Simulation summary

O3-ScNaO2, +2% (0001) biaxial strain
functional: hybrid DFT (HSE06)
calculated energy band gap: 5.89 eV

cubic HgTe (space group No. 216)
functional: PBE0
calculated energy band gap: 0.00 eV
measured: band gap = 0 eV (a semimetal, at an unstated temperature)

AuCu3-type Pt3Lu
functional: DFT (PBE)
calculated energy band gap: 0.00 eV

WTaN (space group No. 129)
functional: WC
calculated energy band gap: 0.00 eV

AlCaSiH (space group No. 156), -2% (0001) biaxial strain
functional: GW (G0W0 from PBE)
calculated energy band gap: 0.87 eV

wurtzite BP
functional: HSE06@PBE
calculated energy band gap: 1.71 eV
measured: BP (F-43m): band gap = 2.0 eV (300 K)

ZnSiN2 (space group No. 160), -4.5% (0001) biaxial strain
functional: HSE06@PBE
calculated energy band gap: 2.09 eV

ScInAlN3 (space group P3m1), +1% uniaxial strain along [0001]
functional: GW (G0W0 from PBEsol)
calculated energy band gap: 2.92 eV

delafossite GaCuO2
functional: HSEsol
calculated energy band gap: 2.40 eV
measured: band gap = 2.55 eV (powder, optical absorption)

β-cristobalite SiO2 (space group No. 122), +2% [001] uniaxial strain
functional: WC
calculated energy band gap: 5.88 eV
measured: unstrained SiO2 (amorphous): band gap = 8.9 eV (approximate)

B1 SrSe
functional: LDA (VWN)
calculated energy band gap: 2.00 eV
measured: band gap = 3.81 eV (NaCl type, single crystal, 2 K, indirect, X conduction band to Γ valence band)

wurtzite ZnTe
functional: hybrid DFT (HSE06)
calculated energy band gap: 2.29 eV
measured: ZnTe (P63mc): band gap = 2.3 eV (nanostructure, micro-photoluminescence of single nanowires at room temperature)

CuScS2 (space group No. 156)
functional: PBE0
calculated energy band gap: 2.43 eV
measured: band gap = 2.05 eV (powder, diffuse reflection spectroscopy)

NaHF2 (space group No. 166), under 2 GPa
functional: PBE0
calculated energy band gap: 10.14 eV

Bi2YO4Cl (space group No. 123)
functional: HSE06@PBE
calculated energy band gap: 2.37 eV
measured: optical gap = 2.5 eV (from a Tauc plot that assumes an indirect gap, at an unstated temperature, by diffuse reflectance, on a powder)

In2GaN3 (space group P-3m1)
functional: hybrid DFT (HSE06)
calculated energy band gap: 1.24 eV

rock-salt SrO (space group Fm-3m), at 3 GPa
functional: PBE0@PBE
calculated energy band gap: 5.74 eV
measured: SrO (Fm-3m) at ambient pressure: band gap = 5.7 eV

AlIn2N3 (space group No. 164)
functional: GW (G0W0 from PBEsol)
calculated energy band gap: 1.92 eV

TaN (space group No. 189), under 3 GPa
functional: DFT (r2SCAN)
calculated energy band gap: 0.00 eV
measured: TaN (ε, hexagonal, P-62m) at ambient pressure: band gap = 0 eV (a metal, no gap)

zinc-blende InP (space group F-43m), -1.2% uniaxial strain along [110]
functional: HSE06@PBE
calculated energy band gap: 1.31 eV
measured: unstrained InP (sphalerite, F-43m): band gap = 1.35 eV (at Γ)

TiH2 (space group No. 136)
functional: rSCAN
calculated energy band gap: 0.00 eV
measured: TiH2 (Fm-3m): band gap = 0 eV (metallic, no gap)

PbMg3Se4 (space group No. 215)
functional: PBE0@PBE
calculated energy band gap: 2.74 eV

diamond-cubic Ge (space group Fd-3m), -1.5% biaxial strain in the (001) plane
functional: LAK
calculated energy band gap: 0.31 eV

BeTe (space group F-43m)
functional: GW (G0W0 from PBE)
calculated energy band gap: 2.74 eV
measured: band gap = 2.8 eV (indirect)